First-principles data

We ran r2SCAN on ScIn4N5 in I-4m2 and found that its computed smallest direct gap is 0.634 eV.
When CuRh₂Mg₃ in Cmmm is calculated with PBEsol, the bulk modulus is 110 GPa.
We ran PBEsol on ordered Sc₀.₈₇₅Ga₀.₁₂₅N in Cmmm and found that its elastic Debye temperature is 837.9 K.
When RhNaF₆ in R3̄ is calculated with rMS-RPBEl (remark: doubtful: it relaxed to a cell whose proportions differ from the given one's by over 8%), the density of states within about 0.2 eV of the Fermi level is 0.739 states/eV per atom, the spin polarisation near the Fermi level is -100 % and the largest spin moment on one atom is 1.192 μB.
We ran r2SCAN+D4 on Rb₂Mg₂PBi in P4mm and found that its volume is 30.9 Å³ per atom.
We ran r2SCAN on Pt₂PbSrBa₂O₆ in Cm and found that its density is 8.781 g/cm³, its mean distance to the nearest neighbour is 2.208 Å, its lattice constant a is 13.69 Å, its lattice constant b is 4.009 Å, its lattice constant c is 7.570 Å and its β of the conventional cell is 106.1 °.
When Co3Ga2Ge in Cmmm (+1.2% shear strain between [100] and [001]) is calculated with r2SCAN, the density of states within about 0.2 eV of the Fermi level is 0.343 states/eV per atom, the spin polarisation near the Fermi level is 25.40 %, the largest spin moment on one atom is 0.756 μB, the energy relative to the unstrained cell is 0.507 meV/atom and the shear stress is 1.148 GPa.
When Hg₃Pb₃SeTe₅ in Pmm2 is calculated with PBEsol, the volume is 38.9 Å³ per atom.
We ran PBEsol on SnBePAs in Cc and found that its volume is 20.7 Å³ per atom.
When SnHgSe in Cmme (under an applied pressure of 4.5 GPa) is calculated with PBEsol, the density of states within about 0.2 eV of the Fermi level is 0.146 states/eV per atom.
When InBP₂ in R3m (uniaxial strain ε = +1.2% along [11̄00]) is calculated with PET-OMAD-S (machine-learned potential), the volume is 17.8 Å³ per atom.
We ran HISS+SOC on RbB₃S₅ in P1 and found that its computed band gap is 4.05 eV.
We ran OFR2 on SrLaAg2Sb2 in P-3m1 and found that its density of states within about 0.2 eV of the Fermi level is 0.375 states/eV per atom.
When Cd6HgSe3Te4 in R3m is calculated with PBEsol, the volume is 31.6 Å³ per atom.
When ZnHg₃S₂Te₂ in Pmm2 ((001) plane strained biaxially by +2.4%) is calculated with PET-OMat-S+D3(BJ) (machine-learned potential), the energy relative to the unstrained cell is 3.774 meV/atom and the mean in-plane stress, positive in tension is 0.868 GPa.
In the lab, CdP2 (P43212) shows a thermal conductivity of 15 W/(m K) (single crystal, 300 K). When CdP₂ in I4₁22 is calculated with PET-MAD-S 1.6 (machine-learned potential), the mean lattice thermal conductivity at 300 K is 5.038 W/(m K), the lattice thermal conductivity across the c axis at 300 K is 4.128 W/(m K), the lattice thermal conductivity along the c axis at 300 K is 6.859 W/(m K) and the mean lattice thermal conductivity at 300 K with a single isotope of each element is 5.132 W/(m K).